Simulation summary

- CoW2B2 in Immm: r²SCAN calculated band gap 0.0 eV
- zinc-blende AlAs in F-43m: GW (G0W0@PBEsol) calculated band gap 2.0 eV; vs experiment: band gap 2.16 eV (cubic, indirect)
- SnPb3S2Se2 in Pmmm, -1% uniaxial strain along [100]: HSEsol calculated band gap 0.2 eV
- ZrHfS4 in Pmmn: revTPSS calculated band gap 0.8 eV
- Ga2B4N3P3 in Cm: PBE+D3(BJ) calculated band gap 0.0 eV
- Y3Sc2InN6 in P3m1, +1% biaxial strain in the (0001) plane: GGA-PBE calculated band gap 0.5 eV
- CuTe2Cl in P21/c: LDA calculated band gap 0.5 eV; vs experiment: optical gap 1.2 eV (single crystal, 298 K, spectral reflectance)
- PtCoB in Ima2: GGA-PBEsol calculated band gap 0.0 eV
- AlBNP in P-6m2: PBE+D3 calculated band gap 0.6 eV
- Sn2SiGe7C10 in C2, +0.75% shear strain between [100] and [001]: GFN1-xTB (tight binding) calculated band gap 2.4 eV
- vacancy-ordered double perovskite Cs2TeCl6, -2.4% uniaxial strain along [110]: RPBE+D3(BJ) calculated band gap 2.7 eV; vs experiment: unstrained Cs2TeCl6 (Fm-3m): optical gap 2.51 eV (powder, optical absorption edge)
- SnSi4C5 in R3m, -2.4% uniaxial strain along [1-100]: GGA-PBEsol calculated band gap 0.2 eV
- SnGe3O8 in R-3: HSE06@PBE calculated band gap 2.7 eV
- CoTiGe2 in Pmn21: AM05 calculated band gap 0.0 eV
- WS2 in P63/mmc, on the lattice of WSe2: HSE06@PBE calculated band gap 1.2 eV; vs experiment: unstrained WS2 (P63/mmc): band gap 1.3 eV (approximate)
- Ni4Co2RuMn in Pmm2: AM05 calculated band gap 0.0 eV
- Zn2SSe in P3m1, +1.5% uniaxial strain along [11-20], other dimensions held: HSE06@PBE calculated band gap 2.3 eV
- rocksalt NaI: HSE06@PBE calculated band gap 4.5 eV; vs experiment: band gap 5.89 eV
- NaCl-type SrSe, at 2 GPa: optB88-vdW calculated band gap 2.4 eV; vs experiment: SrSe (NaCl structure, Fm-3m) at ambient pressure: band gap 3.81 eV (2 K, indirect, X-Gamma)
- MoWS2Se2 in Cm, +1.5% biaxial strain in the (100) plane: PBE0@PBE calculated band gap 1.9 eV; vs experiment: MoWS2Se2 (alloy, P63/mmc): optical gap 1.74 eV (nanostructure, UV-Vis absorbance)
- CeBrCl2 in Pm: revPBE calculated band gap 0.0 eV
- Zn2CdO3 in Cm: HSE06@PBE calculated band gap 1.8 eV
- TbN in Fm-3m, +1.6% uniaxial strain along [111]: revTPSS calculated band gap 0.0 eV
- TiSnPb2O6 in Pmm2, +2.25% shear strain between [100] and [001]: GGA-PBE calculated band gap 1.9 eV